{"compound": "cubic SrF2", "method": "revTPSS", "cell volume per atom [Å³/atom]": 16.4, "observed": "volume 16.26 Å³/atom (diffraction)"}
{"compound": "ilmenite FeTiO3", "method": "r²SCAN+D3", "cell volume per atom [Å³/atom]": 10.2, "observed": "volume 10.53 Å³/atom (diffraction)"}
{"compound": "Li2GeO3", "space_group": "Cmc21", "method": "vdW-DF-cx", "isotropic shear modulus [GPa]": 40.6, "polycrystalline elastic modulus E [GPa]": 102, "ν (polycrystalline)": 0.260, "stiffness matrix element C11 [GPa]": 127, "stiffness matrix element C12 [GPa]": 46.6, "stiffness matrix element C13 [GPa]": 47.4}
{"compound": "Eu", "space_group": "Im-3m", "method": "r²SCAN", "remark": "in the listed cell's axes, as a mean over any domains of the calculated Cmme structure", "stiffness matrix element C11 [GPa]": 21.6, "stiffness matrix element C12 [GPa]": 12.1, "stiffness matrix element C13 [GPa]": 12.1, "stiffness matrix element C33 [GPa]": 21.6, "stiffness matrix element C44 [GPa]": 16.7, "stiffness matrix element C66 [GPa]": 16.7}